[r2SCAN+rVV10] TlGaSe2 in No. 140, (110) slab (remark: may be polar): γ_surf = 0.74 J m⁻²
[a hydrogen-like model (on r2SCAN's band mass)] Sm2Zr2O5SeS in No. 129, N_O defect (remark: a hydrogen-like estimate; 4f levels left out): energy separation between the deepest defect level and the nearest band edge = 0.04 eV, depth of the impurity acceptor level above the top of the valence band = 0.04 eV
[r²SCAN] GdBiO3 in No. 84: formation energy per atom = -2.49 eV/atom
[r²SCAN] TlSmMo2O8 in P4/nnc: formation energy per atom = -2.44 eV/atom
[r²SCAN] Zr2Co2Ga3Al7 in Cmm2: magnetic moment = 0.00 Bohr magnetons per atom
[r²SCAN] Na3Ti14N18 in No. 162: shear modulus μ = 133 GPa, Young's modulus of elasticity = 327 GPa
[r2SCAN+rVV10] B1 MnO: formation energy per atom = -1.92 eV/atom [experiment: formation enthalpy = -385.22 kJ/mol (manganosite, 298 K, calorimetry)]
[r²SCAN] La3MgO in No. 221, (100) slab (remark: on the La2O side of (100), with the saddle 0.12 eV below the gas): H2 dissociation barrier starting from the gas-phase molecule at the r2SCAN level = 0 eV
[r²SCAN] zircon-type YVO4: self-trapping energy EST of a hole = 0.35 eV, ε_STH − ε_VBM = 0.83 eV
[r2SCAN+U] NaMn2V2(PO4)3 in No. 15: calculated bandgap energy = 1.61 eV
[PBEsol] Sr2MgRuSi2 in No. 129: formation energy per atom = -0.50 eV/atom
[HSE06] SbAs2I9 in P1: calculated min. direct gap = 2.55 eV
[r²SCAN] Ba3Bi2O6 in No. 139: shear modulus μ = 32 GPa, Young's modulus of elasticity = 85 GPa
[r²SCAN] Ruddlesden–Popper SrDy2Al2O7 (remark: 4f moments left out): magnetic moment = 0.00 Bohr magnetons per atom
[HSE06] BeSi4O9 in No. 5: magnetic moment = 0.00 Bohr magnetons per atom
[r2SCAN+rVV10] RbLa2O2 in No. 139, (001) slab: γ_surf = 0.20 J m⁻²
[r²SCAN] AgZn7Al7GeP8S8 in No. 160: optical dielectric constant calculated with r2SCAN = 6.70
[HSE06] Y5Si3N9 in No. 64: calculated min. direct gap = 3.04 eV
[HSE06] MgZnAs2 in P21/c: calculated bandgap energy = 0.99 eV
[r²SCAN] SrCuGa in No. 198, (210) slab: γ_surf = 0.91 J m⁻²
[r2SCAN+rVV10] Pb2Y7Bi6CdTe24 in R3m: V/N = 34.6 Å³/atom
[r²SCAN] Rh2HfGa in No. 139, (101) slab: work function Φ = 4.58 eV
[r2SCANh] InSbSe in No. 156: V/N = 33.3 Å³/atom
[r²SCAN] K3NaO in No. 221, (210) slab: work function Φ = 2.13 eV
[r²SCAN] Na10TaGaP6 in No. 8: V/N = 23.2 Å³/atom
[PBEsol] CsSrRu4As4 in No. 123: shear modulus μ = 35 GPa, Young's modulus of elasticity = 89 GPa
[r2SCAN+rVV10] NaIrBi in No. 139: shear modulus μ = 22 GPa, Young's modulus of elasticity = 57 GPa
[r2SCAN+U+rVV10] CoO2 in No. 162: V/N = 16.6 Å³/atom [experiment: CoO2 (Cm): volume = 10.12 Å³/atom (diffraction)]
[r²SCAN] Mg3AsN in No. 74, neutral V_N defect, N-rich chemical potentials: formation energy E_f = 4.33 eV
[HSE06] 4H-InAs in P63mc: calculated min. direct gap = 0.45 eV, calculated Eg^SOC = 0.32 eV [experiment: InAs (F-43m): band gap = 0.35 eV (298 K); InAs (zinc blende, F-43m): band gap = 0.36 eV]
[r2SCAN+U, scaled to measurement] scheelite-type SrZnF4, ion: Mn2+, site: Sr: Mn²⁺ emission energy (r2SCAN+U) = 2.48 eV
[r²SCAN] La2MgSiO6 in No. 148: formation energy per atom = -3.44 eV/atom